{"formula": "rutile hafnium oxide", "sg": "P4_2/mnm", "xc": "optB88-vdW", "compression modulus [GPa]": 216, "measured": "HfO2 (PbCl2 type, Pnma): bulk modulus = 340 GPa"}
{"formula": "RhCo", "sg": "P-6m2", "xc": "WC", "density of states within about 0.4 eV of the Fermi energy [states/eV per atom]": 1.257, "spin polarisation in the vicinity of the Fermi level [%]": -15.69, "maximum site-projected spin moment [μ_B]": 1.828}
{"formula": "1T-titanium diselenide", "sg": "P-3m1", "case": "ε_biax = -3.6% in the (0001) plane, all other strains zero", "xc": "PBE+D3(BJ)", "density of states within about 0.2 eV of the Fermi energy [states/eV per atom]": 0.338, "Fermi velocity averaged over the Fermi surface [10⁵ m/s]": 4.995, "total energy per atom referenced to zero strain [meV atom⁻¹]": 26.36, "mean in-plane stress (negative in compression) [GPa]": -5.951}
{"formula": "NaLiNb2O6", "sg": "R3", "case": "(0001)-plane biaxial strain: +0.5%", "xc": "PW91", "computed band-gap energy [eV]": 3.1}
{"formula": "Cs2AgYBr6", "sg": "P4/mmm", "case": "P4/mmm site ordering, fraction of unlike pairs = 33%", "xc": "PET-OMAD-S (machine-learned potential)", "V/N [A^3/atom]": 35}
{"formula": "CoFePt2", "sg": "P4/mmm", "xc": "PBEsol", "remark": "not the ground state", "density of states within about 0.4 eV of the Fermi energy [states/eV per atom]": 1.243, "maximum site-projected spin moment [μ_B]": 2.963}
{"formula": "Sc4Al3Ru", "sg": "Im-3m", "xc": "PBEsol", "V/N [A^3/atom]": 18}
{"formula": "YPb2TaO6", "sg": "Amm2", "xc": "PBE0", "computed band-gap energy [eV]": 4.6}
{"formula": "rock salt strontium sulfide", "case": "ε_[001] = +1%, uniaxial", "xc": "PBEsol+D3(BJ)", "remark": "without LO-TO splitting", "highest-frequency Γ mode without LO–TO splitting [1/cm]": 202, "measured": "unstrained SrS (Fm-3m): zone-centre TO phonon = 185 cm⁻¹"}
{"formula": "TiS2 (titanium disulfide)", "case": "atomically thin sheet", "xc": "LDA", "computed band-gap energy [eV]": 0.0}
{"formula": "stishovite (silica)", "sg": "P4_2/mnm", "xc": "SevenNet-0 (machine-learned potential)", "V/N [A^3/atom]": 8, "measured": "volume = 7.75 Å³/atom (diffraction)"}
{"formula": "ZnSnN2", "sg": "P-6m2", "xc": "PBE+D3(BJ)", "density of states within about 0.2 eV of the Fermi energy [states/eV per atom]": 0.203, "Fermi velocity averaged over the Fermi surface [10⁵ m/s]": 2.841}
{"formula": "ScInAl2S6", "sg": "R3", "xc": "PBEsol", "mass density [g cm⁻³]": 3.528, "mean NN distance [Å]": 2.436, "cell parameter a [Å]": 6.269, "lattice parameter c [Å]": 16.84, "average S-site bond length (first coordination sphere) [Å]": 2.459}
{"formula": "WRu4Ir", "sg": "Amm2", "xc": "PBEsol", "density of states within about 0.2 eV of the Fermi energy [states/eV per atom]": 0.822}
{"formula": "KCoO2", "sg": "Cmme", "xc": "PBEsol", "cell parameter a [Å]": 5.304, "b-axis length [Å]": 5.306, "lattice parameter c [Å]": 7.888, "mass density [g cm⁻³]": 3.891, "mean NN distance [Å]": 2.036, "min. Co–1NN distance [Å]": 1.738, "measured": "KCoO2 (tetragonal, P4/nmm): density = 3.65 g/cm³ (powder, directly measured, not X-ray density)"}
{"formula": "rock salt vanadium nitride", "xc": "PBE", "V/N [A^3/atom]": 9, "measured": "volume = 8.79 Å³/atom (diffraction)"}
{"formula": "w-boron nitride", "xc": "r2SCAN", "V/N [A^3/atom]": 6, "measured": "BN (F-43m): volume = 5.91 Å³/atom (diffraction)"}
{"formula": "Nb4ZrN5", "sg": "R-3m", "case": "at 6 gigapascals", "xc": "LDA", "V/N [A^3/atom]": 10}
{"formula": "Fe5NiO8", "sg": "R-3m", "xc": "PBE", "remark": "not the ground state; doubtful", "density of states within about 0.4 eV of the Fermi energy [states/eV per atom]": 1.063}
{"formula": "Ba2TaSnO6", "sg": "P4/mmm", "case": "at 2.5 gigapascals", "xc": "PET-OMAD-S (machine-learned potential)", "V/N [A^3/atom]": 14}
{"formula": "GaIn6P7", "sg": "R3m", "xc": "PBEsol", "remark": "without LO-TO splitting", "highest-frequency Γ mode without LO–TO splitting [1/cm]": 357}
{"formula": "BeZnS2", "sg": "R3m", "case": "ε_biax = +3% in the (0001) plane, all other strains zero", "xc": "AM05", "electron effective mass [m0]": 0.39}
{"formula": "Ni4AlAs3", "sg": "P-3m1", "case": "P-3m1 order with 25% unlike pairs", "xc": "SevenNet-0 (machine-learned potential)", "Voigt–Reuss–Hill shear modulus [GPa]": 18.09, "Young's modulus (Voigt–Reuss–Hill average) [GPa]": 51.93, "maximum zone-centre phonon frequency ω_max of the modelled cell [1/cm]": 267.5, "relative energy vs. P-6m2 ordering [meV atom⁻¹]": -2.012, "Poisson's ratio from the Hill-averaged bulk and shear moduli": 0.435}
{"formula": "Sn2SbS2Br3", "sg": "Cmc21", "xc": "TASK", "electron effective mass [m0]": 0.43}